Computed values

Experiment gives unstrained Ca2CuO2Cl2 (I4/mmm) a volume of 15.99 Å³/atom (diffraction). According to PET-OMAD-S (machine-learned potential), Ca2CuO2Cl2 (I4/mmm, #139) ((001) plane strained biaxially by -1.2%) has an atomic volume of 16 Å³/atom. At the vdW-DF2 level, ordered HfW0.5Mo1.5N3 (P3m1, #156) shows a density of electronic states g(E) within roughly 0.4 eV on either side of the Fermi level of 0.412 states/eV per atom. According to AM05, Ti2TaCo6Pt3 (Pmm2, #25) has a density of electronic states g(E) within roughly 0.4 eV on either side of the Fermi level of 0.909 states/eV per atom. According to PET-OMat-S (machine-learned potential), NbCo2Ga (P4/mmm, #123) has a Hill-averaged shear modulus GH of 73.20 GPa, an E_VRH of 194.1 GPa, a C11 of 266.0 GPa, a C12 of 139.5 GPa, a C13 of 152.2 GPa and a C33 of 248.7 GPa.